Simulation summary

formula	symmetry	system	theory	remark	result	lab value
wurtzite ZnSe	P63mc	(10-10) surface, 3.4 Å film	HSE06@PBE	-	electron affinity 3.09 eV	ZnSe (F-43m): electron affinity = 4.09 eV (approximate value)
YB6	Pm-3m	(111) surface, 4.7 Å film	r2SCAN	-	electron affinity 4.32 eV	-
graphite (carbon)	No. 194	2D form, 3 monolayers	LDA	doubtful	work function 4.53 eV	C (graphene, P63/mmc): work function = 4.34 eV (monolayer, film)
In3AsSb2	Imm2	(010) surface, 13.5 Å film	PBE	-	electron affinity 4.31 eV	-
Cd5MgS5Se	P31m	(10-10) surface, 18.6 Å film	HSE06@PBE	-	theoretical smallest direct gap 2.509 eV	-
C15b Ni4MgCa	-	B_i^0 defect, pure-element reservoirs, 24-atom supercell	PBE	doubtful: it includes the strain energy of another functional's geometry	defect formation energy 1.30 eV	-
GeSi3C3Sn	No. 156	Sn_i^0 defect, 32-atom supercell	PBE	doubtful: the average over energy may be far from the value at the Fermi level itself, and can even change the other way	density of states within about 0.4 eV of the Fermi level 0.153 states/eV per atom	-
Hg3Te2Br2	I213	-	HSE06@PBE	-	theoretical widest gap near the Fermi level 2.784 eV; theoretical gap between filled and empty levels 2.784 eV	band gap = 2.5 eV
CsMn2P2	I4/mmm	-	r2SCAN	-	density of states within about 0.4 eV of the Fermi level 0.513 states/eV per atom; spin polarisation near the Fermi level -41.65 %; largest spin moment on one atom 2.025 μB	ordered moment = 2.94 μB (for Mn, 3.5 K, neutron powder diffraction)
(110) CsCl-type TiCo surface	-	film thickness 6.3 Å	r2SCAN	doubtful	work function 4.22 eV	-
(0001) hexagonal vanadium disilicide surface	-	film thickness 8.4 Å	LDA	-	density of states within about 0.2 eV of the Fermi level 0.780 states/eV per atom; spin polarisation near the Fermi level -2.49 %; largest spin moment on one atom 0.870 μB	-
LaAs3O9	No. 20	V_O^0 defect (site 1 of 5), pure-element reservoirs, 26-atom supercell	PBEsol	-	defect formation energy 2.22 eV	-
WCr2Si6	C222	neutral Cr-on-W antisite, 36-atom cell, from the pure elements	r2SCAN	doubtful: it includes the strain energy of another functional's geometry	defect formation energy -0.01 eV	-
(010) h-Al2Ti surface	-	film thickness 17.9 Å	LDA	-	work function 4.49 eV	-
(0001) hcp lanthanum metal surface	-	film thickness 6.0 Å	LDA	-	work function 3.57 eV	La (α, hexagonal, P63/mmc): work function = 3.5 eV
Ge7Si5	P3m1	P substituting for Si (site 5 of 5), 5% P	HSE06	-	theoretical gap between filled and empty levels 0.000 eV	-
AlGa3N4	No. 12	V_Al^0 defect, 32-atom supercell	PBE	-	mean outward shift of the defect site's first shell of neighbours 0.186 Å; largest shift of a host atom 0.202 Å	-
PtPdS2	No. 98	-	MACE-MPA-0 (machine-learned potential)	-	shear modulus (Hill average) 25.52 GPa; Young's modulus (Hill average) 70.96 GPa; highest zone-centre vibration of the computed cell 387.0 cm⁻¹; energy of mixing from PtS and PdS in the P42/mmc structure -13.36 meV/atom; Poisson's ratio (Hill average) 0.390	-
(001) rock-salt lanthanum monoselenide surface	No. 225	film thickness 15.3 Å	BLYP	-	theoretical band gap 0.00 eV	bulk LaSe (NaCl type, Fm-3m): band gap = 0 eV (a metal, no gap)
PtSTe	P-3m1	-	r2SCAN+D3(BJ)	-	theoretical band gap 0.00 eV	-
MnFeNi2	I-4m2	-	LDA	-	energy of formation 0.01 eV/atom	-
(001) NiTiSi2 surface	No. 59	film thickness 14.5 Å	r2SCAN	-	work function 3.54 eV	-
Sn2GeSi5	P-42m	neutral Si vacancy (next to 1 Ge, 1 Si and 2 Sn), 32-atom cell	r2SCAN	-	mean outward shift of the defect site's first shell of neighbours -0.168 Å; largest shift of a host atom 0.440 Å	-
(110) Rb2ClI surface	No. 123	film thickness 14.6 Å	r2SCAN+rVV10	-	ionization energy 5.39 eV	-